According to rVV10, BiSbAs2O8 [Pm] (+3% uniaxial strain along [001], other dimensions held) has a strain energy of 2.494 meV/atom and a uniaxial stress (+ tensile, − compressive) of 1.640 GPa.

According to LDA, orthorhombic Al2 Co1 Ta1 [#69] (+1.6% uniaxial strain along [010]) has a net magnetic moment μ of 0.00 μB/atom.

According to r²SCAN, orthorhombic C1 N7 Ti8 [#65] (+3% biaxial strain in the (001) plane) has an electronic density of states near the Fermi level (within about 0.4 eV) of 0.414 states/eV per atom, a strain energy of 32.08 meV/atom and a ⟨σ∥⟩ (tension positive) of 16.81 GPa.

At the GGA-PBEsol level, monoclinic C3 Pb1 Si3 Sn1 [#8] shows a formation energy per atom of 0.57 eV/atom.

According to revPBE, Sc3InGaN5 [I4mm] (-1% uniaxial strain along [001]) has a calculated band gap Eg of 0.51 eV.

At the optB86b-vdW level, SnSi5 [Imm2] (at 1 GPa) shows a mean atomic volume of 22.2 Å^3/atom.

At the GGA-PBE level, a freestanding sheet of ordered In0.75Ga0.25Se0.75S0.25 shows an EA of 4.29 eV.

According to GGA-PBE, monoclinic Br2 P2 Pt1 V2 [#12] has a lattice parameter a of 12.70 Å, a unit-cell edge length b of 3.474 Å, a c-axis lattice parameter of 6.240 Å, a theoretical density of 6.465 g/cm^3, an average distance from each atom to its closest neighbor of 2.412 Å and a conventional-cell β of 104.5 degrees.

According to r²SCAN, orthorhombic B3 Co1 Ni2 [#38] has a formation energy per atom of -0.26 eV/atom.

According to r²SCAN+D3(BJ), alpha-AuO2F6 (at 4 GPa) has a lattice parameter a of 4.589 Å, a unit-cell edge length b of 4.751 Å, a c-axis lattice parameter of 4.859 Å, a theoretical density of 5.630 g/cm^3, an average distance from each atom to its closest neighbor of 1.746 Å and a minimum first-shell distance around O of 1.163 Å. When AuO2F6 (P-1) is measured, a = 4.935, b = 4.98, c = 5.013 Å (single crystal, 151 K, single-crystal X-ray diffraction, on the paper's own axes).

According to r²SCAN, trigonal Au7 Bi3 Pd3 Sn2 [#156] (on the lattice of Au7In3Sn2Bi3) has an electronic density of states near the Fermi level (within about 0.4 eV) of 0.387 states/eV per atom.

According to GW (G0W0 from PBE), AlBNP [P3m1] has a calculated band gap Eg of 2.24 eV.

At the GGA-PBE level, tetragonal O6 Pb1 Sr1 Ti2 [#123] shows a calculated minimum direct band gap of 1.991 eV.

At the PET-OMat-S (machine-learned potential) level, orthorhombic Ir3 Ni5 [#35] (remark: without LO-TO splitting) shows a highest-frequency Γ mode without LO–TO splitting of 255 cm⁻¹.

At the GGA-PBE level, orthorhombic Al8 Ca1 Eu1 [#65] shows a lattice parameter a of 6.149 Å, a unit-cell edge length b of 11.26 Å, a c-axis lattice parameter of 6.112 Å, a theoretical density of 3.202 g/cm^3 and an average distance from each atom to its closest neighbor of 2.745 Å.

At the PET-OMAD-S (machine-learned potential) level, monoclinic Nb1 P3 Ta1 W1 [#8] (remark: without LO-TO splitting) shows a highest-frequency Γ mode without LO–TO splitting of 409 cm⁻¹.